Computed values

According to r²SCAN+D3(BJ), C₆F₄BrNO (P2₁) has a theoretical smallest direct gap of 1.135 eV.

At the DD-RSH-CAM level, Mg2Al2Se5 (P-3m1) shows a theoretical smallest direct gap of 2.567 eV.

At the PBE0 level, CdHg₃STe₃ (Amm2) (under biaxial strain of +1% in the (001) plane) shows a theoretical smallest direct gap of 0.641 eV.

According to N12-SX, HgSnSeTe (P6₃mc) has a theoretical smallest direct gap of 0.796 eV and a median energy of the optical transitions of 3.416 eV.

At the DFT-HSE06 level, Sr4P2ClI (R-3m) (on the lattice of Ca4P2ClI) shows a theoretical smallest direct gap of 1.911 eV.

At the DFT-HSE06 level, Zr₂S₂SeTe (Cm) shows a theoretical smallest direct gap of 0.545 eV.

According to DFT-HSE06, MgHg₅S₆ (R32) (constrained to the MgHg₅Se₆ lattice) has a theoretical smallest direct gap of 0.647 eV.

As measured, unstrained In3GaAs4 (alloy, F-43m) has a band gap of 0.57 eV (13 K, photoluminescence). According to CAM-B3LYP, famatinite-type In₃GaAs₄ (-1.5% axial strain in the [001] direction) has a theoretical smallest direct gap of 2.569 eV.

According to SCAN+rVV10, Cu2TiSe2Te (Imm2) (-1.5% biaxial strain in the (001) plane) has a theoretical smallest direct gap of 0.671 eV.

At the HSE06+D3(BJ) level, Pd₂SiS₆ (C2/m) shows a theoretical smallest direct gap of 1.424 eV, a hole mass (harmonic mean over directions) of 1.070 m_e and a median energy of the optical transitions of 3.104 eV.

At the SCAN level, C12H10Cl2HgN2O4 (P-1) (-3% biaxial strain in the (001) plane) shows a theoretical smallest direct gap of 2.732 eV.

At the DFT (LDA) level, Li₂InScSSe₃ (P1) (constrained to the Li₂InAlSSe₃ lattice) shows a theoretical smallest direct gap of 2.553 eV.